Computed values

rutile GeO2 (+1% [001] uniaxial strain) was studied in QSGW, where its theoretical smallest direct gap equals 5.148 eV. Experiment gives unstrained GeO2 (rutile, P42/mnm) a band gap of 4.6 eV.
Within PET-OMAD-S (machine-learned potential), SrPdSi3 [I4mm] is found to have an elastic constant C44 of 55.37 GPa, a Poisson's ratio (Hill average) of 0.294, a longitudinal speed of sound in a polycrystal of 5.372 km/s, a transverse speed of sound in a polycrystal of 2.901 km/s and an elastic Debye temperature of 366.7 K. Experiment gives it a Debye temperature of 359 K (polycrystal, calorimetric, low-temperature heat capacity).
Within r2SCAN+SOC, LaCo2Ge2 [I4/mmm] is found to have a density of states within about 0.2 eV of the Fermi level of 0.702 states/eV per atom.
Within hybrid DFT (HSE06), InGaPSb [P3m1] ((0001) in-plane biaxial strain of -3%, no out-of-plane cell relaxation) is found to have a theoretical band gap of 0.00 eV.
Within r2SCAN+rVV10, Ti3WSSe7 [Pm] is found to have a volume of 21.6 Å³/atom.
Within DFT (LDA), VS2 [R-3m] (+0.8% (0001) biaxial strain) is found to have a volume of 16.3 Å³/atom.
Within DFT (r2SCAN), rutile MgF2 (rutile-type starting structure) is found to have a volume of 10.7 Å³/atom. Experimentally, MgF2 (P42/mnm) has a volume of 10.73 Å³/atom (diffraction).
Zn4SSe2Te [I-42m] (-1% uniaxial strain along [001]) was studied in r2SCAN+rVV10+SOC, where its energy relative to the unstrained cell equals 0.351 meV/atom and its uniaxial stress, positive in tension equals -0.485 GPa.
MgZn2SSeTe [P1] was studied in DFT (r2SCAN), where its mean electron mass equals 0.18 m_e.
Within DFT (LDA), SnTe2 [P-3m1] (remark: without LO-TO splitting) is found to have a top optical phonon of 148 cm-1.
magnetite (Fe3O4) [Fd-3m] (-1.5% [001] uniaxial strain) was studied in hybrid DFT (HSE06), where its density of states within about 0.4 eV of the Fermi level equals 0.141 states/eV per atom, its spin polarisation near the Fermi level equals -100 %, its largest spin moment on one atom equals 4.012 μB, its energy relative to the unstrained cell equals -2.016 meV/atom and its uniaxial stress, positive in tension equals -2.295 GPa. Measurements on unstrained Fe3O4 (Fd-3m) find an ordered moment of 3.6 μB (single crystal, for Fe, 298 K, B (octahedral) site, possibly 1.2% Ti, room temperature uncertain).
Within DFT (PBEsol), TaRu2Si [P4/mmm] is found to have a lowest optical phonon at the zone centre (negative if imaginary) of 131.2 cm⁻¹.
Al4Se3S2 [C2/m] was studied in DFT (PBEsol), where its bulk modulus equals 64 GPa.
Within DFT (LDA), Ir2CoNiGe8 [I4/mmm] (remark: doubtful: it includes the strain energy of another functional's geometry) is found to have an energy of mixing from IrCoGe4 and IrNiGe4 in the P4/mmm structure of -5.317 meV/atom.
TiCo2In [Fm-3m] (at the lattice parameters of HfCo2In) was studied in OFR2, where its net moment equals 0.27 μB/atom.
Mg4Cl3FAt4 [I-42m] was studied in rVV10, where its hole mass (harmonic mean over directions) equals 1.079 m_e.
Within optB88-vdW, ZrNbMoCu [F-43m] is found to have a density of states within about 0.2 eV of the Fermi level of 0.881 states/eV per atom and a mean Fermi velocity of 3.802 10⁵ m/s.
TiNb2 [P6_3/mmc] was studied in MS-PBEl, where its theoretical band gap equals 0.00 eV.
Within SevenNet-0 (machine-learned potential), TiZrNi [I4mm] is found to have a lowest optical phonon at the zone centre (negative if imaginary) of 92.33 cm⁻¹.
KPbSb [P63mc] was studied in DFT (r2SCAN), where its lattice constant a equals 4.576 Å, its lattice constant c equals 12.68 Å, its density equals 5.315 g/cm³ and its mean distance to the nearest neighbour equals 3.172 Å.
RbCO3 [R-3c] (-3.6% biaxial strain in the (11-20) plane) was studied in DFT (PBEsol), where its volume equals 19.3 Å³/atom. When unstrained RbCO3 (P21/c) is measured, the volume is 15.37 Å³/atom (diffraction).
Within DFT (PBEsol), Ag2Ni3In [R-3m] (remark: doubtful) is found to have a phonon-limited resistivity at 300 K of 20.9 μΩ cm.
PtAg2In [I-4m2] was studied in hybrid DFT (HSE06), where its theoretical band gap equals 0.00 eV.
Within PBEsol+DMFT, Pt4NiHg [P4/mmm] is found to have a largest lasting moment of a d shell in the paramagnet of 0.398 μB, a largest instantaneous moment of a d shell of 1.051 μB and a mass enhancement of the quasiparticles of 1.373.
BaSrCdTeO6 [Cm] was studied in SevenNet-0 (machine-learned potential), where its lowest optical phonon at the zone centre (negative if imaginary) equals 15.21 cm⁻¹.
Al3As2Sb [P3m1] (+2% biaxial strain in the (0001) plane, other dimensions held) was studied in RS-DDH, where its theoretical smallest direct gap equals 1.096 eV.
CaMg2CdO4 [Cmmm] (-3% biaxial strain in the (001) plane) was studied in DFT (PBEsol), where its mean electronic relative permittivity equals 4.070 and its long-wavelength refractive index (mean over directions) equals 2.017.
FeGa2 [Fddd] was studied in DFT (PBEsol), where its volume equals 12.7 Å³/atom.
Within PBEsol+D3(BJ), In2AlP2As [I-4m2] is found to have a mean electron mass of 0.07 m_e.
CuAlCl4 [I-4] was studied in hybrid DFT (HSE06), where its theoretical smallest direct gap equals 4.686 eV. Experiment gives CuAlCl4 (P-42c) an optical gap of 4.39 eV (powder, diffuse reflectance).
MoCoNi2Al2 [I4/mmm] was studied in DFT (r2SCAN) (remark: doubtful), where its transverse speed of sound in a polycrystal equals 3.587 km/s and its elastic Debye temperature equals 518.1 K.
Within SevenNet-l3i5 (machine-learned potential), Y6Al2N [Fm-3m] is found to have a volume of 24.3 Å³/atom.